Computed values

[PBE+D3(BJ)-ATM] MgZnAsF (P3m1), at 2 GPa: volume = 19.5 Å³ per atom
[DFT-PBEsol] PtPdSe4 (P21/c), uniaxial strain ε = -1.6% along [001]: volume = 21.7 Å³ per atom
[DFT (LDA)] ordered GaP0.5As0.5 (Pm), +1.2% equibiaxial strain in (010): volume = 21.2 Å³ per atom
[PET-OMat-S (machine-learned potential)] InGaAlSb3 (Imm2): volume = 32.2 Å³ per atom
[PET-OMat-S (machine-learned potential)] ordered Ta0.5Nb0.5S4 (P422): volume = 18.6 Å³ per atom
[r2SCAN+D3(BJ)] K2AgF4 (C2/m): volume = 16.4 Å³ per atom [lab value: K2AgF4 (Cmce): volume 17.95 Å³/atom (200 K, diffraction)]
[PET-OMat-S (machine-learned potential)] IrMoO5 (Amm2): volume = 13.4 Å³ per atom
[PET-OMat-S (machine-learned potential)] cubic Co3O4: volume = 9.6 Å³ per atom [lab value: volume 9.37 Å³/atom (diffraction)]
[PET-MAD-S 1.6 (machine-learned potential)] ordered Zr0.5Ti0.5O2 (P-4m2), 4 GPa: volume = 10.4 Å³ per atom
[DFT-PBEsol] CaPbSn2O6 (P4/mmm), 20 GPa: volume = 12.0 Å³ per atom
[PET-OMat-S (machine-learned potential)] Ag2V3S6Te (P-62m), +1.2% uniaxial strain along [1-100]: volume = 18.1 Å³ per atom [lab value: unstrained Ag2V3S6Te (P-62m): volume 17.74 Å³/atom (293 K, diffraction)]
[RPBE] β-Si3N4, 20 GPa: volume = 9.9 Å³ per atom [lab value: Si3N4 (P63/m) at ambient pressure: volume 10.39 Å³/atom (150 K, diffraction)]
[PET-OMat-S (machine-learned potential)] Sc4Y3N7 (Cm): volume = 13.0 Å³ per atom
[PBE+D3(BJ)] zinc-blende InP (F-43m), uniaxial strain ε = +1.6% along [001]: volume = 25.7 Å³ per atom [lab value: unstrained InP (F-43m): volume 25.27 Å³/atom (diffraction)]
[DFT-PBE] Ag5PdSn2 (Pmm2): volume = 18.8 Å³ per atom
[PET-OMAD-S+D3(BJ) (machine-learned potential)] wurtzite GaN (P63mc), +0.8% biaxial strain in the (10-10) plane: volume = 11.3 Å³ per atom [lab value: unstrained GaN (P63mc): volume 11.52 Å³/atom (diffraction)]